Compound	Symmetry	System	Theory	Remark	top zone-centre optical mode [cm-1]	expt.
AlN	F-43m	-	LDA	without LO-TO splitting	666	AlN (F-43m): highest zone-centre phonon 646 cm⁻¹ (film, infrared spectroscopic ellipsometry)
CuTa	P4/nmm	-	EAM (force field)	doubtful: it relaxed to a cell whose proportions differ from the given one's by over 8%; without LO-TO splitting	203	-
Co4GeSi3	R3	at 3 GPa	PET-OMAD-S (machine-learned potential)	without LO-TO splitting	430	-
CuGaS₄Zn₂	I4̄2m	uniaxial strain ε = +2% along [001]	r²SCAN	without LO-TO splitting	353	-